Calculated properties

Compound & Space group & System & Method & Result & lab value \\
\hline
calcium pyrotantalate & #74 & - & DFT-HSE06 & theoretical VBM–CBM gap 4.9 eV & - \\
LiVO3 & R-3 & - & DFT-r2SCAN & formation energy -2.5 eV/atom & - \\
(SeBrF5)(SeF6)11 & P1 & - & optB86b-vdW & magnetic moment per atom 0.0 μB/atom & - \\
boron monosulfide & #194 & - & DFT-HSE06 & theoretical VBM–CBM gap 2.6 eV & BS (rhombohedral layered r-BS, R-3m): band gap 3.1 eV (powder, 300 K, UV-visible absorption spectroscopy) \\
Mg(SH)I & #186 & - & r2SCAN+rVV10 & volume per atom 23 Å³ per atom & - \\
Zr3TeCl7 & P-3m1 & - & r2SCAN+rVV10 & formation energy -2.0 eV/atom & - \\
MnFeSi$_2$ & #4 & (101) facet & DFT-r2SCAN & workfunction 5.0 eV & - \\
Ta$_3$GeN & #63 & (130) facet & RPBE & N adsorption energy (RPBE) -1.24 eV & - \\
Ga4SnSb2Se & I-42m & - & HSE06 with spin-orbit coupling where it matters, at 300 K & m*$_{DOS}$,h (HSE06) 0.37 m0 & - \\
β-platinum dioxide & #58 & - & DFT-HSE06 & theoretical direct band gap 2.25 eV & - \\
Ti$_2$Ga$_3$Al & #65 & (131) facet, slab: large & RPBE & energy of adsorption of OH (GGA-RPBE) -1.00 eV & - \\
SrCaZn$_2$As$_3$ & #12 & - & DFT-HSE06 & theoretical VBM–CBM gap 0.8 eV & - \\
strontium germanate & #221 & - & DFT-r2SCAN & compression modulus 193 GPa & bulk modulus 203 GPa (powder, synchrotron X-ray diffraction at 22-55 GPa) \\
γ-titanium aluminide & - & - & r2SCAN+rVV10 & theoretical density 3.89 g/cm3; E$_{coh}$ 4.77 eV/atom; DOS at the Fermi level 0.763 per eV per atom & TiAl (L1_0, P4/mmm): density 3.89 g/cm³, cohesive energy 4.51 eV per atom \\
PbLu$_2$O$_2$ & #139 & - & DFT-r2SCAN & formation energy -2.7 eV/atom & - \\
In$_2$SiTe & #122 & - & r2SCAN+rVV10 & theoretical VBM–CBM gap 0.8 eV & - \\
LiSc3Te4 & I4/mmm & - & r2SCAN+rVV10 & magnetic moment per atom 0.0 μB/atom & - \\
TiNiZn$_2$ & #225 & (211) facet, spin-unpolarized & DFT-r2SCAN & surface energy γ 1.6 J/m² & - \\
Li$_4$Ni$_3$Ti$_5$O$_{16}$ & #8 & (010) facet & r2SCAN+U+rVV10 & surface energy γ 1.4 J/m² & - \\
In$_3$Te & #74 & - & r2SCAN+rVV10 & compression modulus 37 GPa & - \\
ScSbO$_4$ & #60 & - & r2SCAN+rVV10 & magnetic moment per atom 0.0 μB/atom & - \\
Li2BaGa3 & Cmcm & - & DFT-r2SCAN & shear modulus μ 23 GPa; E 56 GPa & - \\
Ba2H3I & P-3m1 & - & DFT-r2SCAN & theoretical density 4.71 g/cm3; energy above the convex hull of competing phases -13 meV atom⁻¹; E$_{coh}$ 3.11 eV/atom & - \\
RbBa$_7$Ru$_{16}$O$_{48}$ & #162 & - & DFT-r2SCAN & shear modulus μ 36 GPa; E 96 GPa & - \\